| Formula | Space group | System | expt. | Theory | Remark | Result |
|---|---|---|---|---|---|---|
| MgZr2Ti | P4/mmm | - | - | PBEsol+SOC | doubtful | mean Fermi velocity ⟨vF⟩ 2.641 10⁵ m/s |
| Nb4VRu | P4/mmm | - | - | r2SCAN+SOC | - | average DOS within approximately ±0.2 eV of the Fermi level 0.880 states/eV per atom |
| 3R-molybdenum diselenide | - | +1.5% axial strain along [11-20] at fixed cross-section | unstrained MoSe2 (P63/mmc): smallest direct gap 1.47 eV (single crystal, optical absorption) | B1WC | - | theoretical minimum direct band gap 2.173 eV |
| HfTiN2 | I41/amd | - | - | AM05 | - | average DOS within approximately ±0.2 eV of the Fermi level 0.383 states/eV per atom |
| hexagonal La2O3 | P-3m1 | +1.5% uniaxial strain along [11-20] | unstrained La2O3 (Ia-3): volume 18.62 Å³/atom (diffraction) | GGA-PBEsol | - | mean atomic volume 16.0 A^3/atom |
| Sn3S2Se4 | Cm | +0.5% biaxial strain in the (001) plane | - | HSE06+D3(BJ) | - | theoretical minimum direct band gap 1.506 eV |
| NbVO5 | Pnma | - | - | HSE | - | mean atomic volume 16.3 A^3/atom |
| ordered BeSn0.5Ge0.5P2 | I-4 | -0.5% biaxial strain parallel to (001) | - | HSE | - | minimum optical phonon frequency ω_min at the Γ point (imaginary modes negative) 122.3 cm^-1 |
| ordered Mg0.25Cd0.5Zn0.25Se | P-42m | - | - | HSEsol | - | conduction-band effective mass 0.14 m₀ |
| VRu2Si | Fm-3m | - | - | r2SCAN-L | not the ground state | mean atomic volume 13.0 A^3/atom |
| SrPbZnO2ICl | Cm | - | - | GGA-PBEsol | - | minimum optical phonon frequency ω_min at the Γ point (imaginary modes negative) 58.02 cm^-1; average ε∞ 4.776; polarization-averaged long-wavelength refractive index 2.186 |
| Sn3MgO4 | Amm2 | - | - | vdW-DF3-opt2 | - | orientationally averaged effective hole mass (harmonic average) 0.923 m₀ |
| cubic silicon nitride | - | +3% biaxial strain in (111), no Poisson relaxation | - | MACE-MPA-0 (machine-learned potential) | - | strain energy 40.04 meV atom⁻¹; ⟨σ∥⟩ (tension positive) 23.19 GPa |
| InCu2Bi | Pmmn | - | - | r2SCAN+SOC | - | average DOS within approximately ±0.2 eV of the Fermi level 0.338 states/eV per atom |
| ZrMoRu | I4mm | lattice fixed to that of ZrTaRu | - | SOGGA | - | average DOS within approximately ±0.2 eV of the Fermi level 1.373 states/eV per atom; mean Fermi velocity ⟨vF⟩ 2.663 10⁵ m/s |
| Cs2N3I | P4/mbm | - | - | GGA-PBEsol | doubtful | orientationally averaged effective hole mass (harmonic average) 1.464 m₀ |
| Si3CGe2 | I-4m2 | under uniaxial strain of -3.6% in the [110] direction | - | GGA-PBEsol | - | average DOS within approximately ±0.2 eV of the Fermi level 0.123 states/eV per atom; strain energy 8.315 meV atom⁻¹; σ_uniaxial (tensile > 0) -4.045 GPa |
| TiW2RuN2 | Imm2 | - | - | SevenNet-0 (machine-learned potential) | without LO-TO splitting | top zone-centre optical mode 537 cm^-1 |
| Al3B2As5 | Imm2 | on the lattice of Ga3B2As5 | - | GGA-PBEsol | - | theoretical band gap 0.55 eV |
| Mn3Fe | Pm-3m | - | - | r²SCAN | - | elastic tensor component C44 210.2 GPa; isotropic Poisson ratio (VRH) 0.291; polycrystalline longitudinal elastic wave velocity vl 7.594 km s⁻¹; polycrystalline transverse sound velocity 4.120 km s⁻¹; Debye temperature derived from elastic moduli 628.9 K |
| LaMg6In2 | P4/mmm | lattice fixed to that of SrMg6In2 | - | PBEsol+U | - | average DOS within approximately ±0.2 eV of the Fermi level 0.457 states/eV per atom |
| Ge5SSe2Te2 | R3m | +2% biaxial strain in the (0001) plane, other dimensions held | - | r²SCAN | - | strain energy 7.242 meV atom⁻¹; ⟨σ∥⟩ (tension positive) 2.242 GPa |
| BaCaSnBi | Pmmm | - | - | r²SCAN | - | E_form -0.73 eV per atom |
| HfSnTe4 | C2/m | - | - | r2SCAN+D3(BJ) | - | minimum optical phonon frequency ω_min at the Γ point (imaginary modes negative) 31.39 cm^-1 |